Calculated properties

PbCdSe2 [P63mc] was studied in a Pourbaix diagram (r²SCAN+rVV10, with tabulated energies of ions and oxides), where its highest energy above the Pourbaix hull at pH 13 for potentials from −0.7 to 0.7 V equals 0.65 eV/atom.
IrSbTe [Pca2₁] was studied in a Pourbaix diagram (r²SCAN+rVV10, with tabulated energies of ions and oxides), where its highest energy above the Pourbaix hull at pH 13 for potentials from −0.7 to 0.7 V equals 0.76 eV/atom.